Computed values

Bi1 Ca2 Sb2 (Immm) / PBEsol / Debye temperature from elastic constants 195.4 K
Al4 In2 P3 Sb3 (P3m1) / r2SCAN (remark: without LO-TO splitting) / highest Γ-point phonon frequency 443 cm^-1
Mg2SeBr2 (P-3m1) / LDA / cell volume per atom 23 Å³ per atom
ordered CdSi$_{0.5}$Ge$_{0.5}$N$_{2}$ (I-4) / PBEsol+D3(BJ) / ΔE$_{mix}$ vs. I-42d CdGeN$_{2}$ and I-42d CdSiN$_{2}$ 3.805 meV per atom
Hf1 O2 (C2/m) / DD-r2SCANH / calculated E$_{g}$ (direct) 7.804 eV [measured: Hf1 O2 (phase not stated): smallest direct gap = 5.9 eV]
C1 N1 Ta1 Zr1 (P6$_{3}$mc) / HSE06 (remark: without LO-TO splitting) / highest Γ-point phonon frequency 685 cm^-1
Ga4P2AsSb (P3m1) / HSE06 / calculated electronic band gap 0.3 eV
Ag2 Ca1 S4 Ti1 (I-4) / r2SCAN / ΔH$_{f}$ -1.2 eV/atom
Al1 Ba1 Sn1 Zn2 (I4mm) / r2SCAN / basal-plane resistivity due to electron-phonon scattering at 300 K 25.05 μΩ·cm / ρ$_{ph}$(300 K) along c 32.19 μΩ·cm / e-ph coupling constant 0.491 / electron mean free path (EMFP) at 300 K 7.485 nm
Hf3 S8 Sr2 (C2/m) / r2SCAN / ΔH$_{f}$ -2.0 eV/atom
Ru1 Ta2 Ti2 (I4/mmm) / PBEsol / elastic stiffness constant C$_{33}$ 233.0 GPa / elastic stiffness constant C$_{44}$ 73.74 GPa / ν$_{VRH}$ 0.368 / longitudinal acoustic velocity (polycrystalline average) 4.747 km s⁻¹ / polycrystalline shear wave velocity 2.170 km s⁻¹ / Debye temperature from elastic constants 289.4 K
Ba3 Br2 Cl4 (Amm2) / optB88-vdW (remark: doubtful) / hole effective mass (harmonic mean over directions) 1.949 m0
La2W4SiGe3C2 (I4mm) / HSE06 / electronic DOS in a window of about ±0.4 eV centered on the Fermi energy 0.296 states/eV per atom
Cd1 Hg2 Se1 Te2 (Cm) / Stillinger-Weber (force field) / lowest zone-centre optic mode frequency (negative when imaginary) 51.44 cm^-1
P2 Sc1 Y2 Zr1 (Immm), +1.6% biaxial strain in the (001) plane, other dimensions held / HSE06 / calculated electronic band gap 0.0 eV
ordered ZnS$_{0.6}$Se$_{0.2}$Te$_{0.2}$ (R3m) / r2SCAN / cell volume per atom 22 Å³ per atom
zinc-blende GaSb, +2% biaxial strain in the (001) plane / r2SCAN+D4 / calculated E$_{g}$ (direct) 0.169 eV [measured: unstrained GaSb (zincblende, F-43m): band gap = 0.7 eV (300 K)]
Al2 C4 Nb3 Ti3 (P-3m1) / HSE06 / electronic DOS in a window of about ±0.4 eV centered on the Fermi energy 0.243 states/eV per atom
Ga1 Ge1 Na1 O4 (I-4) / PBEsol / ΔH$_{f}$ -1.9 eV/atom
PbSn5Se6 (C2/m), +2.4% shear strain between [001] and [010] / PBEsol / calculated electronic band gap 0.0 eV
Al3 Co1 Pt2 Ti3 (P-62m) / HISS / electronic DOS in a window of about ±0.2 eV centered on the Fermi energy 0.181 states/eV per atom / VRH shear modulus G 96.93 GPa / Young's modulus (Voigt–Reuss–Hill average) 247.7 GPa / elastic stiffness constant C$_{11}$ 320.3 GPa / elastic stiffness constant C$_{12}$ 132.6 GPa / elastic stiffness constant C$_{13}$ 127.1 GPa
Rb2LuInI6 (Fm-3m) / r2SCAN+D4 / hole effective mass (harmonic mean over directions) 0.482 m0 / highest phonon frequency at q = 0 for the cell used in the calculation 132.6 cm^-1
Zr6Cr3Ir2Au (Cmmm) / HSE06 (remark: doubtful) / ΔH$_{f}$ -0.3 eV/atom
Al1 As1 Ga2 Sb2 (I-4m2), -3% uniaxial strain along [110], other dimensions held / PBEsol / average nearest-neighbor distance ⟨d$_{NN}$⟩ 2.704 Å / minimum first-shell coordination distance d$_{min}$ of Ga 2.691 Å / largest Ga–ligand distance in the first coordination shell 2.839 Å
F6 Mo1 Na1 Tl2 (Fm-3m), -1% biaxial strain in the (111) plane / PET-OMat-S (machine-learned potential) (remark: without LO-TO splitting) / highest Γ-point phonon frequency 496 cm^-1
Y2SbTe (C2/m) / r2SCAN / electronic DOS in a window of about ±0.4 eV centered on the Fermi energy 0.392 states/eV per atom
Bi1 Sb1 Se2 Te1 (P2$_{1}$/m), at 1 GPa / BEEF-vdW / cell volume per atom 31 Å³ per atom
TiSi (P4/mmm), on the lattice of TiAl / LDA / lowest zone-centre optic mode frequency (negative when imaginary) 166.0 cm^-1
Cu1 Ga4 In1 O8 (F-43m) / PBEsol / cell volume per atom 11 Å³ per atom
Sn3GeSi6 (R3m), +3.38% shear strain between [0001] and [11-20] / r2SCAN (remark: doubtful: the gap is so narrow that the bands may be crossed or inverted) / calculated electronic band gap 0.0 eV
Cs2 F5 Mo1 (P4/mmm), -0.75% biaxial strain in the (001) plane / r2SCAN (remark: not the ground state) / total magnetic moment per atom 0.4 μB per atom
CaRu2Sb2 (I4/mmm) / PBEsol (remark: without LO-TO splitting) / highest Γ-point phonon frequency 256 cm^-1